Simulation summary

crystal, symmetry, case, method, remark, maximum zone-center phonon frequency (no LO-TO splitting) [1/cm], measured
octalithium plumbate (Li8PbO6), "R-3, rhombohedral", -, DFT (PBE), without LO-TO splitting, 598, -
Li2O6SbTa, "R3, rhombohedral", -, MACE-MPA-0 (machine-learned potential), without LO-TO splitting, 805, -
CdLa2P2Te, P-6m2, -, PET-OMat-S (machine-learned potential), without LO-TO splitting, 357, -
aluminum nitride (AlN), "P6_3/mmc, hexagonal", -, DFT-LDA, without LO-TO splitting, 796, "AlN (F-43m): highest zone-centre phonon = 646 cm⁻¹ (film, infrared spectroscopic ellipsometry)"
omega-titanium, -, -0.5% [11-20] uniaxial strain, DFT (PBE), without LO-TO splitting, 219, -
GaScO3, R3m, -, DFT (PBEsol), without LO-TO splitting, 720, -
Ge2O6TiZr, "R3m, rhombohedral", -, MACE-MPA-0 (machine-learned potential), without LO-TO splitting, 713, -
Co2Ni3Pt3, "Pmmm, orthorhombic", -, MACE-MPA-0 (machine-learned potential), without LO-TO splitting, 226, -
GeSe2Sn, -, "sheet, uniaxial strain of +3.2% in the sheet plane, transverse to the shortest primitive vector", DFT (PBEsol), without LO-TO splitting, 224, -
Al2AsN, "P4/mmm, tetragonal", "-4.5% [100] uniaxial strain, lateral dimensions fixed", PET-MAD-S 1.6 (machine-learned potential), without LO-TO splitting, 513, -
Ca2Cl2O, "Cmmm, orthorhombic", -, DFT-LDA, without LO-TO splitting, 491, -
lonsdaleite (carbon), -, -, DFT (PBE), without LO-TO splitting, 1307, "C (diamond, Fd-3m): highest zone-centre phonon = 1332.3 cm⁻¹ (Raman)"